crystal & space group & system & method & remark & result & experiment \\
\hline
stishovite (SiO2) & P42/mnm & at 6 GPa & DFT-PBEsol & - & volume per atom 7.8 Å^3/atom & SiO2 (P42/mnm) at ambient pressure: volume 7.76 Å³/atom (diffraction) \\
LaYGa$_2$O$_6$ & P4/mmm & P = 3 GPa & HSE06@PBE & - & computed VBM–CBM gap 4.77 eV & - \\
Fe$_5$Co$_3$Ni$_2$ & Cmmm & - & DFT-PBEsol & - & DOS near E$_F$ (about ±0.2 eV) 1.094 states/eV per atom; spin polarisation of the electronic states near the Fermi level -44.36 %; largest atomic spin magnetic moment 2.516 μB & - \\
CuAlI$_4$ & - & 2D form, in-plane strain: -0.5%, biaxial & DFT-PBE & - & ionization potential (IP) 4.75 eV & - \\
Li$_4$SrSe$_2$I$_2$ & P4/mmm & - & DFT-PBE & doubtful: it includes the strain energy of another functional's geometry & formation energy -1.36 eV per atom & - \\
Ta$_3$Ge$_2$Si$_4$ & C2 & uniaxial strain ∥ [100]: +1% & DFT-PBE & - & a-axis lattice constant 4.923 Å; lattice parameter b 8.425 Å; unit-cell edge length c 6.655 Å; calculated density 9.630 g/cm3; average nearest-neighbor distance 2.599 Å; distance from tantalum to the closest atom in its first coordination shell 2.624 Å & - \\
α-SnO & P4/nmm & - & rev-vdW-DF2 & - & a-axis lattice constant 3.846 Å; unit-cell edge length c 4.845 Å; calculated density 6.242 g/cm3; average nearest-neighbor distance 2.246 Å & a = 3.802, c = 4.836 Å (tetragonal), density 6.45 g/cm³ (tP4) \\
Ge$_2$Sb$_2$S$_5$ & Cm & - & DFT-r2SCAN & - & a-axis lattice constant 12.28 Å; lattice parameter b 5.477 Å; unit-cell edge length c 8.611 Å; calculated density 4.223 g/cm3; average nearest-neighbor distance 2.484 Å; lattice angle β of the conventional cell 131.8 ° & - \\
PtSe$_2$ & - & 2D form & PW91 & - & ionization potential (IP) 5.77 eV & - \\
W$_2$Mo$_2$Se$_3$Te$_5$ & Pm & +1.5% equibiaxial strain in (001), other strain components zero & PBE+D3(BJ) & - & DOS near E$_F$ (about ±0.4 eV) 0.317 states/eV per atom; E$_{strained}$ − E$_{unstrained}$ 6.311 meV/atom; average in-plane normal stress (+ tensile, − compressive) 2.850 GPa & - \\
ScSbSe2Te & - & sheet & DFT-PBEsol & - & ionization potential (IP) 5.66 eV & - \\
Sb2Te3 & - & sheet & DFT-PBEsol & - & ionization potential (IP) 4.96 eV & - \\
SnWSe4 & P2/m & - & rev-vdW-DF2 & - & a-axis lattice constant 5.804 Å; lattice parameter b 3.585 Å; unit-cell edge length c 6.923 Å; calculated density 7.140 g/cm3; average nearest-neighbor distance 2.581 Å; lattice angle β of the conventional cell 93.09 ° & - \\
Sn$_5$GeSi$_4$ & R3m & - & PET-MAD-S 1.6 (machine-learned potential) & - & bulk modulus K 55 GPa & - \\
KCuInS3 & Imm2 & - & DFT-PBE & - & calculated density 3.908 g/cm3; average nearest-neighbor distance 2.445 Å; a-axis lattice constant 3.890 Å; lattice parameter b 4.770 Å; unit-cell edge length c 14.36 Å; average K-site bond length (7 nearest neighbors) 3.084 Å & - \\
Mn2NBr & R-3m & - & HSEsol & not the ground state & largest atomic spin magnetic moment 3.843 μB & - \\
double perovskite Cs$_2$AgAsCl$_6$ & - & - & DFT-PBEsol & - & average ε$_∞$ 4.862; polarization-averaged long-wavelength refractive index 2.205; linear birefringence (e-ray index minus o-ray index) 0.000 & - \\
Ga$_2$AlAs$_3$ & Imm2 & +1.5% equibiaxial strain in (001), other strain components zero & GFN1-xTB (tight binding) & - & E$_{strained}$ − E$_{unstrained}$ 3.889 meV/atom; average in-plane normal stress (+ tensile, − compressive) 1.696 GPa & - \\
GeSi$_9$C$_2$ & P3m1 & (0001)-plane biaxial strain: +2.25% & optB86b-vdW & - & DOS near E$_F$ (about ±0.4 eV) 0.079 states/eV per atom & - \\
Ca$_6$CN$_2$Te & P4/mmm & - & MS2 & doubtful: it includes the strain energy of another functional's geometry & formation energy -0.59 eV per atom & - \\
rock-salt AgBr & Fm-3m & - & DFT-PBE & - & a-axis lattice constant 5.838 Å; calculated density 6.267 g/cm3; average nearest-neighbor distance 2.919 Å & a = 5.775 Å, density 6.47 g/cm³ (single crystal, 293 K) \\
TiCO$_4$ & Cmmm & keeping the TiSiO$_4$ lattice & SCAN & - & DOS near E$_F$ (about ±0.2 eV) 0.070 states/eV per atom & - \\
W2MoReS8 & P3m1 & at 8 GPa & PBE+D3(BJ) & - & a-axis lattice constant 3.079 Å; unit-cell edge length c 22.77 Å; calculated density 8.052 g/cm3; average nearest-neighbor distance 2.381 Å; distance from molybdenum to the closest atom in its first coordination shell 2.374 Å; d$_{max}$ from Mo to its first coordination shell 2.377 Å & - \\
Y$_2$InGaS$_6$ & P$\bar{6}$m2 & - & DFT-r2SCAN & - & a-axis lattice constant 4.226 Å; unit-cell edge length c 15.35 Å; calculated density 3.881 g/cm3; average nearest-neighbor distance 2.531 Å; distance from sulfur to the closest atom in its first coordination shell 2.394 Å; d$_{max}$ from S to its first coordination shell 2.786 Å & - \\
MgH$_2$ & Fm$\bar{3}$m & - & vdW-DF & - & volume per atom 9.2 Å^3/atom & MgH2 (P42/mnm): volume 10.27 Å³/atom (diffraction) \\
sulvanite Cu$_3$NbSe$_4$ & P$\bar{4}$3m & - & PET-OMAD-S (machine-learned potential) & - & volume per atom 21.8 Å^3/atom & - \\
Na2AgI3 & P-3m1 & - & HSE06@PBE & - & computed lowest direct bandgap 3.563 eV & - \\
BaPbTi2O6 & P4/mmm & on the lattice of SrPbTi2O6 & DFT-PBE & - & computed VBM–CBM gap 1.89 eV & - \\
RuPdNiSi6 & P3m1 & - & PET-OMat-S (machine-learned potential) & - & lowest ω$_{opt}$(Γ) (< 0 if imaginary) 56.47 cm-1 & - \\
Pt$_3$Zn$_5$ & Pmm2 & - & DFT-PBE & - & formation energy -0.37 eV per atom & - \\
LaAl2NbO7 & Cmcm & - & DFT-PBE & - & volume per atom 12.2 Å^3/atom & - \\
YSc$_2$N$_3$ & P$\bar{3}$m1 & - & PBEsol0 & doubtful: the step to a band edge, which was taken from another method's bands, may not hold here & computed VBM–CBM gap 1.51 eV & - \\